compound  symmetry  system  measured  method  remark  result
RuBi2  Pnnm  -  -  DFT (PBEsol)  -  density of states N(E) averaged over approximately EF ± 0.2 eV 0.248 states/eV per atom; G_Hill 59.14 GPa; aggregate Young's modulus Y (VRH) 149.7 GPa; ν (Hill average) 0.266; longitudinal wave speed cL in a polycrystal 3.894 km/s; isotropic aggregate VS 2.200 km/s
B2NP  P3m1  -  -  DFT (PBE)  without LO-TO splitting  maximum zone-center phonon frequency (no LO-TO splitting) 956 1/cm
Mn2Fe2PtNi3  Amm2, No. 38  uniaxial strain ∥ [100]: +1%  -  WC  -  calculated bandgap energy 0.0 eV
InAl3P2As2  Pmm2, No. 25  ε_biax = +3% in the (010) plane, all other strains zero  -  DFT (PBEsol)  -  average nearest-neighbour interatomic distance 2.473 Å; d_min(Al–first shell) 2.437 Å; longest Al bond length in the first coordination shell 2.515 Å
anatase TiO2  I41/amd, No. 141  (001) plane strained biaxially by +2%  unstrained TiO2 (anatase, I41/amd): a = 3.779, c = 9.498 Å (powder XRD), density 3.9 g/cm³ (specific gravity)  DFT (PBEsol)  -  lattice parameter along the a axis 3.849 Å; length of lattice vector c 9.299 Å; density 3.851 g cm⁻³; average nearest-neighbour interatomic distance 1.958 Å; d_min(O–first shell) 1.958 Å; longest O bond length in the first coordination shell 1.963 Å
MgHgZn2Te4  P-4m2, No. 115  -  -  DFT (PBE)  -  hole conductivity effective mass (directional harmonic mean) 0.166 m₀
Al8P7As  R3m  +0.75% biaxial strain in the (0001) plane  -  PET-OMAD-S (machine-learned potential)  -  V/N 21 Å^3/atom
Ru6Ir  P-3m1, No. 164  pressure: 6 GPa  -  DFT-LDA  -  density of states N(E) averaged over approximately EF ± 0.4 eV 0.799 states/eV per atom
wurtzite BN  -  uniaxial strain ∥ [11-20]: -0.8%  unstrained BN (phase not stated): band gap 6.4 eV (300 K, indirect)  GW (G0W0 from PBE)  -  calculated bandgap energy 6.7 eV
zinc-blende SiSn  -  uniaxial strain ∥ [111]: +2%  -  rSCAN  -  V/N 28 Å^3/atom
Cd3H4O5  P-3m1, No. 164  -  -  rev-vdW-DF2  -  calculated bandgap energy 0.9 eV
LaPIn2O6  P-3m1, No. 164  -  -  DFT (PBEsol)  -  V/N 14 Å^3/atom
SiO2  I-4, No. 82  (110) plane strained biaxially by -1.5%  -  Tersoff (force field)  -  strain energy 2.101 meV/atom; average in-plane normal stress (+ tensile, − compressive) -1.351 GPa
Ga3AlO6  R32, No. 155  R32-ordered, unlike-pair fraction 38%  -  DFT (PBEsol)  -  total energy with respect to the R3-ordered phase 1.692 meV/atom
tetragonal BaTiO3  -  (001) plane strained biaxially by -1%  unstrained BaTiO3 (P4mm): volume 12.81 Å³/atom (298 K, diffraction)  rigid-ion Morse (force field)  doubtful  V/N 13 Å^3/atom
InGaS2  R3m, No. 160  (0001) plane strained biaxially by +2%  -  MACE-MPA-0+D3(BJ) (machine-learned potential)  -  V/N 25 Å^3/atom